First-principles data

When BiTeF [P6$_{3}$mc, No. 186] is calculated with DFT-LDA, the computed smallest direct gap is 1.322 eV.
We ran DFT-LDA on rhombohedral KNbO$_{3}$ and found that its computed smallest direct gap is 2.715 eV.
When paraelectric CsH$_{2}$PO$_{4}$ (-1.5% uniaxial strain along [001]) is calculated with HSE06 hybrid DFT, the computed smallest direct gap is 7.227 eV.
When TaNbO$_{5}$ [Pmm2, No. 25] is calculated with HSE06@PBE, the computed smallest direct gap is 4.620 eV.
When AlBP$_{2}$ [P3m1, No. 156] (+2% biaxial strain in the (0001) plane, other dimensions held) is calculated with SCAN, the computed smallest direct gap is 1.139 eV.
When CdPbSTe [R3m, No. 160] (on the lattice of CdHgSTe) is calculated with HSE06 hybrid DFT, the computed smallest direct gap is 2.400 eV.
When Cu$_{3}$In$_{2}$AlO$_{6}$ [C2/m, No. 12] (-1% uniaxial strain along [100]) is calculated with optB88-vdW, the computed smallest direct gap is 1.137 eV.
When ordered Hf$_{0.5}$Zr$_{0.5}$S$_{2}$ [I4$_{1}$/a, No. 88] is calculated with HSE06@PBE, the computed smallest direct gap is 2.193 eV.
When a two-dimensional (2D) nanosheet of PbPS$_{3}$ (+1% biaxial strain in its plane) is calculated with HSE06 hybrid DFT, the computed smallest direct gap is 2.898 eV.
When KSc$_{2}$AgS$_{4}$ [P2/m, No. 10] (on the lattice of KSc2AgSe4) is calculated with DFT (PBEsol), the computed smallest direct gap is 1.611 eV.
When ScGeSbS$_{4}$ [Cmme, No. 67] is calculated with DFT (PBE) (remark: doubtful: the gap is so narrow that the bands may be crossed or inverted), the computed smallest direct gap is 0.100 eV.
When Al2O3 [R3m] (-3% biaxial strain in the (0001) plane) is calculated with PBE0@PBE, the computed smallest direct gap is 7.006 eV. As measured, unstrained Al2O3 (α (sapphire), R-3c) has a band gap of 8.8 eV.
We ran GFN1-xTB (tight binding) on ordered Zr$_{0.25}$Ti$_{0.75}$O$_{2}$ [P-4m2, No. 115] (at 4 GPa) and found that its computed smallest direct gap is 1.625 eV.
We ran HSE06@PBE on ordered Sn$_{0.5}$Ge$_{2}$Si$_{0.5}$N$_{4}$ [C2/m, No. 12] (+1.2% biaxial strain in the (010) plane) and found that its computed smallest direct gap is 2.074 eV.
When ordered Ge$_{0.5}$Si$_{0.5}$O$_{2}$ [C2, No. 5] (on the lattice of SnSiO4) is calculated with WC, the computed smallest direct gap is 3.796 eV.
We ran PBE0 on ordered AlAs$_{0.25}$Sb$_{0.75}$ [Cm, No. 8] (+1.5% biaxial strain in the (010) plane, other dimensions held) and found that its computed smallest direct gap is 1.966 eV.
We ran rVV10 on WO$_{2}$ [R3m, No. 160] and found that its computed smallest direct gap is 1.448 eV.
We ran GW (G0W0@PBEsol) on CsNbO3 [Amm2] and found that its computed smallest direct gap is 6.384 eV.
When ordered Sc$_{0.75}$In$_{0.25}$N [Pm-3m, No. 221] is calculated with HSEsol, the computed smallest direct gap is 1.741 eV.
We ran PBE0 on Sc$_{5}$In$_{2}$N$_{7}$ [C2/m, No. 12] (C2/m order with 48% unlike pairs) and found that its computed smallest direct gap is 3.143 eV.
We ran HSE06 hybrid DFT on a two-dimensional (2D) nanosheet of ScAsSe$_{2}$Te and found that its computed smallest direct gap is 1.951 eV.
We ran DFT (PBE) on LaAgTa2O7 [I-4m2] and found that its computed smallest direct gap is 1.601 eV.
We ran HSE06@PBE on kyanite (Al$_{2}$SiO$_{5}$) and found that its computed smallest direct gap is 7.409 eV. Experimentally, it has a band gap of 9.4 eV (kyanite, 300 K, normal-incidence specular reflectance).
When YScIn$_{2}$N$_{4}$ [R-3m, No. 166] is calculated with rVV10, the computed smallest direct gap is 1.927 eV.
We ran PBE0@PBE on GaAsP$_{2}$S$_{6}$ [R3, No. 146] and found that its computed smallest direct gap is 2.509 eV.
When PbSi$_{5}$N$_{8}$ [R-3m, No. 166] (+4.5% biaxial strain in the (0001) plane) is calculated with r2SCAN meta-GGA, the computed smallest direct gap is 1.276 eV.
We ran r2SCAN meta-GGA on ordered Cd$_{0.25}$Zn$_{0.75}$Se$_{0.5}$Te$_{0.5}$ [Pm, No. 6] (+1.2% biaxial strain in the (001) plane) and found that its computed smallest direct gap is 1.121 eV.
We ran HSE06@PBE on K2PdCl4 [P4/mmm] and found that its computed smallest direct gap is 3.137 eV. As measured, it has an optical gap of 1.83 eV (single crystal, 8 K, optical absorption).
When cubic perovskite LaAlO$_{3}$ (+1.12% shear strain between [001] and [110]) is calculated with HSE06@PBE, the computed smallest direct gap is 5.268 eV. As measured, unstrained LaAlO3 (perovskite, R-3c) has a band gap of 5.6 eV.
When Sr2PtSeO6 [C2/m] (on the lattice of Sr2PtTeO6) is calculated with DFT (PBE), the computed smallest direct gap is 2.077 eV.
We ran WC on a two-dimensional (2D) nanosheet of BiSb$_{5}$Te$_{9}$ (+1% uniaxial strain along a shortest lattice vector) and found that its computed smallest direct gap is 0.880 eV.
We ran DFT (PBEsol) on AgCoAsCl [R3m, No. 160] and found that its computed smallest direct gap is 0.611 eV.